{"formula": "Cu₂LaMg", "sg": "Fm3̄m", "case": "(111) biaxial strain, ε = +2.4%", "xc": "HSE06", "remark": "doubtful", "energy relative to the unstrained cell [meV/atom]": 2.103}
{"formula": "CdBi2Te2Se2", "sg": "C2", "xc": "HISS+SOC", "remark": "doubtful: the gap is so narrow that the bands may be crossed or inverted", "theoretical band gap [eV]": 0.11}
{"formula": "AlAs₂Ga₂P", "sg": "P3m1", "case": "+1.5% (0001) biaxial strain, out-of-plane dimension fixed", "xc": "r²SCAN", "energy relative to the unstrained cell [meV/atom]": 5.774, "mean in-plane stress, positive in tension [GPa]": 2.817}
{"formula": "BaK₂O₇Ta₂", "sg": "I4/mmm", "case": "under an applied pressure of 4 GPa", "xc": "r²SCAN+SOC", "volume [Å³ per atom]": 14.2}
{"formula": "Ca₃STe₂", "sg": "I4/mmm", "xc": "PBEsol+D3", "remark": "doubtful", "mean electron effective mass [electron masses]": 0.38}
{"formula": "ZrGeO4", "sg": "Cmmm", "case": "at 4 GPa", "xc": "N12", "volume [Å³ per atom]": 10.7, "observed": "ZrGeO4 (I41/a) at ambient pressure: volume 10.41 Å³/atom (diffraction)"}
{"formula": "LiGaSSe", "sg": "I212121", "case": "-3% biaxial strain in the (010) plane, other dimensions held", "xc": "HSE06", "remark": "doubtful: two programs disagree under PBEsol", "shortest distance from Ga to its first shell of neighbours [Å]": 2.274}
{"formula": "Fe₂GaMoN", "sg": "P4/mmm", "xc": "PBEsol", "net magnetic moment [μB per atom]": 0.74}
{"formula": "Mo₇Nb", "sg": "P4/mmm", "xc": "SCAN+rVV10", "theoretical band gap [eV]": 0.00}
{"formula": "GaAl2BN4", "sg": "R3m", "xc": "PET-OMat-S (machine-learned potential)", "bulk modulus [GPa]": 207}
{"formula": "B₆Mo₂Nb₃W", "sg": "C2", "xc": "HSE06", "volume [Å³ per atom]": 10.7}
{"formula": "O₄Sn₃Zn", "sg": "Amm2", "case": "-3% (001) biaxial strain, out-of-plane dimension fixed", "xc": "rVV10", "remark": "without LO-TO splitting", "highest zone-center phonon frequency [cm⁻¹]": 526}